DFT results

* SnWSe₄ in P2/m, No. 10: rev-vdW-DF2 length of lattice vector a 5.798 angstrom, lattice parameter b 3.587 angstrom, c 6.929 angstrom, crystal density 7.137 g/cm3, average nearest-neighbor distance 2.580 angstrom, β (conventional cell) 93.12 °
* Cu₂CdSnO₄ in C2/m, No. 12, -0.75% (001) biaxial strain: DFT (PBEsol) elastic strain energy 1.188 meV per atom, average of the two in-plane principal stresses (tension taken as positive) -1.672 GPa
* BP in P6₃/mmc, No. 194: DFT-LDA mean atomic volume 15.5 Å³ per atom [measured: BP (F-43m): volume = 11.68 Å³/atom (diffraction)]
* Nb3CrO8 in Immm: SevenNet-l3i5 (machine-learned potential) bulk modulus K 180 GPa
* hexagonal diamond Si, +1% (101̄0) biaxial strain: DFT-LDA elastic strain energy 2.685 meV per atom, average of the two in-plane principal stresses (tension taken as positive) 2.174 GPa
* Ni₃Pd in Cmmm, No. 65: DFT (PBE) total magnetic moment per atom 0.53 Bohr magnetons per atom [measured: Ni0.75Pd0.25 (alloy, Fm-3m): saturation moment per atom = 0.59 μB]
* SrHfO3 in Pm-3m, on the lattice of SrTiO3: GW (G0W0@LDA) calculated lowest direct band-gap energy E_dir 6.160 eV [measured: SrHfO3 (Pnma): band gap = 6.1 eV (film, spectroscopic ellipsometry)]
* Cu₆GaBi in P6̄m2, No. 187, -0.5% (0001) biaxial strain: PET-OMat-S (machine-learned potential) mean atomic volume 14.4 Å³ per atom